SnGe2O6 in C2, (010)-plane biaxial strain: -2% | PBEsol | electron effective mass m*: 0.37 mₑ
Ti4C3N in R-3m, (0001)-plane biaxial strain: +1.5% | AM05 | cell volume per atom: 9.9 Å³ per atom
TiSSe in P-3m1, cell parameters taken from HfSSe | rev-vdW-DF2 | bulk modulus B: 14 GPa
Ti3Mo2Cu5 in P3m1, under 10 GPa | MACE-MPA-0 (machine-learned potential) | cell volume per atom: 13.4 Å³ per atom
Ni4AgCuSn2 in Pm | PBEsol | cell volume per atom: 13.5 Å³ per atom
Ga4Al2Sb2PN3 in Pm, +1.6% uniaxial strain along [001] | PBEsol | length of lattice vector a: 6.951 angstrom | lattice constant b: 3.327 angstrom | unit cell dimension c: 9.517 angstrom | calculated density: 4.908 g/cc | mean nearest-neighbor separation: 2.086 angstrom | shortest Sb–neighbor distance in the first coordination shell: 2.553 angstrom
GaAlSb2 in R3m | GW (G0W0 from PBE) | calculated minimum direct energy gap: 0.947 eV
Sc2GaAlO6 in P-6m2 | HSE03 | calculated band gap: 4.72 eV
Mg4AlNbO8 in I-4, under +3.38% shear between [001] and [100] | PBE | elastic strain energy: 2.495 meV atom⁻¹ | shear stress: 1.830 GPa
Mn3Co3Ni4 in P4mm | PBE | density of states within about 0.2 eV of the Fermi energy: 1.358 states/eV per atom | spin polarization near the Fermi level: 8.73 % | maximum local spin moment: 1.881 μB
Na2HCl in P4/mbm | PBE (remark: without LO-TO splitting) | maximum zone-center phonon frequency (no LO-TO splitting): 809 cm⁻¹
B2Al3P4As in R3m | PBEsol | C33: 246.2 GPa | C44: 47.88 GPa | polycrystalline Poisson's ratio ν (Hill average): 0.255 | H_V (empirical estimate): 8.645 GPa | polycrystalline longitudinal sound velocity: 7.739 km/s | transverse sound velocity v_t of the polycrystalline aggregate: 4.439 km/s
ScPb2TaO6 in Amm2 | r2SCAN | electron effective mass m*: 1.05 mₑ
NbC2 in P6/mmm, cell parameters taken from NbB2 | PBEsol | density of states within about 0.2 eV of the Fermi energy: 0.505 states/eV per atom | average Fermi velocity: 7.658 10⁵ m/s | ħω_p (directional average): 9.881 eV | in-plane Drude plasma frequency: 9.920 eV | Drude ħω_p (c-axis component): 9.801 eV | product of resistivity and electron mean free path, averaged over directions: 4.334 10⁻¹⁶ Ω m²
NaLiGa2Se4 in C222_1 | LDA | calculated minimum direct energy gap: 1.785 eV
Ba2FeTaO6 in P4/mmm | PBE (remark: not the ground state) | magnetic moment per atom: 0.42 μB per atom
RbBaFeO3 in Cmce | r2SCAN | maximum local spin moment: 3.840 μB
TaNbO5 in P21/m, -1.5% biaxial strain in the (001) plane | PBEsol (remark: doubtful) | directionally averaged hole effective mass (harmonic mean): 2.065 mₑ
Pt2SeTe3 in P-1 | rev-vdW-DF2 | cell volume per atom: 24.8 Å³ per atom
Ge5C3 in Cm | GFN1-xTB (tight binding) | density of states within about 0.2 eV of the Fermi energy: 0.158 states/eV per atom
SnO in Cmc21, at 2 GPa | HSE06@PBE | calculated band gap: 1.75 eV; vs observed: SnO (P4/nmm) at ambient pressure: band gap 0.7 eV
ScAl3N4 in Pm-3m, under 8 GPa | PW91 | lowest q = 0 optical phonon frequency ν_opt (minus sign if imaginary): 258.3 cm⁻¹ | direction-averaged optical dielectric constant: 6.481 | zero-frequency electronic refractive index (directional average): 2.546 | Δn (n_e − n_o): 0.000
HfSnO4 in I4_1/amd | PBE0 | calculated minimum direct energy gap: 4.792 eV
Sb in P6_3/mmc | PBEsol | density of states within about 0.2 eV of the Fermi energy: 0.640 states/eV per atom | average Fermi velocity: 12.30 10⁵ m/s
Ru5Ni3Ag2 in Cmmm, cell parameters taken from Ru5Pt3Ag2 | PBE | mean nearest-neighbor separation: 2.642 angstrom | mean distance d_avg of the 12 nearest atoms from the Ni site: 2.753 angstrom
HfTe2 in P-3m1 | r2SCAN+rVV10 (remark: without LO-TO splitting) | maximum zone-center phonon frequency (no LO-TO splitting): 181 cm⁻¹
rock-salt ZrC in Fm-3m, under 20 GPa | SCAN | density of states within about 0.2 eV of the Fermi energy: 0.132 states/eV per atom | ħω_p (directional average): 3.307 eV | product of resistivity and electron mean free path, averaged over directions: 31.36 10⁻¹⁶ Ω m²
wurtzite MgS, (0001)-plane biaxial strain: +0.8% | PBEsol (remark: without LO-TO splitting) | maximum zone-center phonon frequency (no LO-TO splitting): 335 cm⁻¹; vs observed: unstrained MgS (Fm-3m): highest zone-centre phonon 240 cm⁻¹ (infrared spectroscopy)
A15 V3Si | LDA | density of states within about 0.2 eV of the Fermi energy: 1.556 states/eV per atom
rock-salt RbCl, (001)-plane biaxial strain: -3% | PET-MAD-S 1.6 (machine-learned potential) | cell volume per atom: 34.2 Å³ per atom; vs observed: unstrained RbCl (Fm-3m): volume 35.63 Å³/atom (diffraction)
SnGeO2S2 in Cmmm | PBE+D3 (remark: doubtful: it includes the strain energy of another functional's geometry) | formation enthalpy: -0.72 eV/atom
MoReS3Se in Pmm2 | PBE+D3(BJ) | formation enthalpy: -0.63 eV/atom